First-principles data

PW91 run on ordered Sc0.25Ga0.25Al0.5N (P3m1, No. 156) finished: computed band gap = 3.0 eV
HSE06@PBE run on tetragonal perovskite NbKO3, (001) plane strained biaxially by -1.6% finished: computed band gap = 3.6 eV
LDA run on HfSiO4 (P2) finished: computed band gap = 4.6 eV [experiment: HfSiO4 (amorphous): band gap 6.0 eV]
GW (G₀W₀@PBEsol) run on 2H-Si0.5Ge0.5, +1% axial strain in the [1-100] direction finished: computed band gap = 0.8 eV [experiment: Si0.5Ge0.5 (alloy, amorphous): optical gap 1.43 eV (film, hydrogenated a-Si,Ge:H, about 50 at.% Ge, magnetron sputtered, Tauc plot)]
PBE run on BaPb2Ti3O9 (Cmmm) finished: computed band gap = 1.7 eV
rev-vdW-DF2 run on ordered In0.5Ga0.5Se (P3m1, No. 156), +1.5% axial strain in the [11-20] direction finished: computed band gap = 0.1 eV
HSE06@PBE run on PbMg4SiO8 (F-43m, No. 216), under biaxial strain of +3% in the (111) plane, other dimensions fixed finished: computed band gap = 3.0 eV
r2SCAN run on lithium tungsten oxide Li2W2O7 (P-1, No. 2), (001) plane strained biaxially by +1% finished: computed band gap = 3.9 eV [experiment: unstrained Li2W2O7 (P-1): band gap 4.03 eV (powder, UV-Vis diffuse reflectance)]
optB88-vdW run on Mg3SSe2 (I-4m2, No. 119) finished: computed band gap = 2.8 eV
vdW-DF-cx run on Sc2O2Te (I4/mmm, No. 139) (remark: doubtful: the gap is so narrow that the bands may be crossed or inverted) finished: computed band gap = 0.1 eV
GW (G₀W₀@PBEsol) run on WMoS4 (Pm), +1.5% biaxial strain in the (001) plane finished: computed band gap = 1.2 eV [experiment: unstrained WMoS4 (alloy, P63/mmc): band gap 1.4 eV (photoluminescence at ambient conditions)]
GW (G₀W₀@LDA) run on B1 RbCl finished: computed band gap = 7.7 eV [experiment: band gap 8.2 eV (NaCl type)]